First-principles data

crystal; space group; system; theory; remark; result; measured
ThSi2-type YSi2; I41/amd; +1.5% biaxial strain in the (001) plane; rev-vdW-DF2; -; volume per atom 19.2 A^3/atom; unstrained YSi2 (P6/mmm): volume = 17.53 Å³/atom (diffraction)
SnHfSiGeO₇; P1; -3.6% uniaxial strain parallel to [001]; AK13; -; "mean clamped-ion dielectric constant 3.724; direction-averaged n(0) 1.930"; -
Mn₃Mo; Immm; (001) biaxial strain, ε = -2.4%; r2SCAN meta-GGA; "doubtful; without LO-TO splitting"; maximum zone-center phonon frequency (no LO-TO splitting) 295 cm⁻¹; -
InAl₂Sb₃; Imm2; -; DFT (PBEsol); -; volume per atom 30.8 A^3/atom; -
ordered Cd₀.₂₅Hg₀.₂₅Zn₀.₅Se; P4̄2m; -; PBEsol+D3(BJ); -; volume per atom 24.5 A^3/atom; -
Ca₃Pt₂Au; P4/mmm; -; DFT (PBEsol); -; volume per atom 21.1 A^3/atom; -
NaVOCl₄; C2; -; HSE06+D3(BJ); without LO-TO splitting; maximum zone-center phonon frequency (no LO-TO splitting) 1008 cm⁻¹; -
Ta₃W₅; Im3̄m; -; DFT (PBEsol); -; volume per atom 16.3 A^3/atom; -
MgLa₂Y; P4mm; -; MACE-MPA-0 (machine-learned potential); -; "C44 31.24 GPa; Poisson's ratio from the Hill-averaged bulk and shear moduli 0.264; longitudinal wave velocity of the polycrystalline aggregate 3.359 km s⁻¹; polycrystalline shear wave velocity 1.901 km s⁻¹; Debye temperature from elastic constants 197.0 K"; -
wolframite-type NiMoO₄; -; (010) biaxial strain, ε = +2%; HSE06 hybrid DFT; not the ground state; "distance from nickel to the furthest atom in its first coordination sphere 2.103 Å; out-of-plane strain ε_⊥ for the (010) orientation -1.826 %"; -
KGeO₆I; P312; uniaxial strain ∥ [11̄00]: +2.4%, transverse dimensions constant; DFT (PBEsol); -; static relative permittivity 7.9; -
Ir₂CoNi; C2/m; +0.75% uniaxial strain parallel to [100]; HSE06 hybrid DFT; -; net spin moment 1.08 μ_B/atom; -
ordered K₀.₆Li₀.₄I; Imm2; -; r2SCAN meta-GGA; -; "volumetric mass density 3.183 g/cc; ⟨d_NN⟩ 3.052 Å; lattice constant a 4.506 Å; length of lattice vector b 23.05 Å; c-axis lattice parameter 7.692 Å; average distance from the K site to its 8 nearest neighbors 3.756 Å"; -
ordered In₀.₂Al₀.₈P₀.₆As₀.₄; R3m; P = 3 GPa; DFT-LDA; -; calculated band-gap energy 0.99 eV; -
LiAlS2; P-3m1; -; DFT (PBEsol); -; calculated minimum direct energy gap 3.310 eV; -
MgPb₄TeS₃Se; Cm; -; PET-OMAD-S (machine-learned potential); -; volume per atom 26.2 A^3/atom; -
AuGaTe2; I-42d; -; MS1; -; volume per atom 29.5 A^3/atom; -
IrIn₆; P4/mmm; (110) biaxial strain, ε = -1.5%; DFT (PBEsol); -; "density of states N(E) averaged over approximately E_F ± 0.2 eV 0.443 states/eV per atom; E_strain 1.333 meV atom⁻¹; average of the two in-plane principal stresses (tension taken as positive) -0.921 GPa"; -
MnInNO; Pmc2₁; -; MACE-MPA-0 (machine-learned potential); not the ground state; volume per atom 15.4 A^3/atom; -
AgLaTe₂; R3̄m; -; SCAN+rVV10; -; formation energy from the elements -1.02 eV atom⁻¹; -
SnCd₆S₃Te₄; Cm; cell parameters taken from SnGe₆S₃Te₄; DFT (PBEsol); -; ⟨d_NN⟩ 2.722 Å; -
BaSrGe; F4̄3m; -; DFT (PBEsol); -; volume per atom 38.9 A^3/atom; -
RbMgSb; P4/nmm; -; r2SCAN meta-GGA; -; harmonic mean of the directional hole effective masses 0.528 mₑ; -
Nb₃IrRu₂; P4/mmm; -; HSE06 hybrid DFT; -; "C33 428.6 GPa; C44 73.49 GPa; Poisson's ratio from the Hill-averaged bulk and shear moduli 0.349; longitudinal wave velocity of the polycrystalline aggregate 5.660 km s⁻¹; polycrystalline shear wave velocity 2.725 km s⁻¹; Debye temperature from elastic constants 364.3 K"; -
ordered Cd₀.₂Hg₀.₈S; I4̄; -; DFT (PBEsol); -; "lowest Γ-point phonon frequency excluding acoustic modes (imaginary reported as negative) 29.03 cm⁻¹; average κ_L at 300 K 1.173 W/m-K; κ_L perpendicular to c at 300 K 1.218 W/m-K; c-axis lattice thermal conductivity at 300 K 1.082 W/m-K; κ_l,avg (300 K, no isotope scattering) 1.176 W/m-K"; -
LiBiCl₆; P312; -; HISS+SOC; -; calculated band-gap energy 2.44 eV; -
Cs₂NaAlBr₅F; I4mm; -; r²SCAN+D3(BJ); doubtful: the cell and its end members may not have kept one structure; mixing energy relative to Cs₂NaAlF₆ and Cs₂NaAlBr₆ in the Fm3̄m structure 12.12 meV atom⁻¹; -
Na₃Ag₃Sb₂; R3̄m; -; r2SCAN meta-GGA; -; volume per atom 25.8 A^3/atom; -
Ag₂In; Cmcm; (001) biaxial strain, ε = +0.75%; HSE06 hybrid DFT; -; lowest Γ-point phonon frequency excluding acoustic modes (imaginary reported as negative) 60.89 cm⁻¹; -
V₅Pd; Cmmm; -; r2SCAN meta-GGA; -; density of states N(E) averaged over approximately E_F ± 0.2 eV 0.858 states/eV per atom; -
Hf₂ZrN; Cmmm; uniaxial strain ∥ [010]: +2.4%, transverse dimensions constant; r2SCAN meta-GGA; -; "⟨d_NN⟩ 2.244 Å; shortest N nearest-neighbour distance 2.182 Å; distance from nitrogen to the furthest atom in its first coordination sphere 2.430 Å"; -
Hf₃Fe₂Ni; P4/mmm; uniaxial strain ∥ [100]: +3%, transverse dimensions constant; r2SCAN meta-GGA; without LO-TO splitting; maximum zone-center phonon frequency (no LO-TO splitting) 228 cm⁻¹; -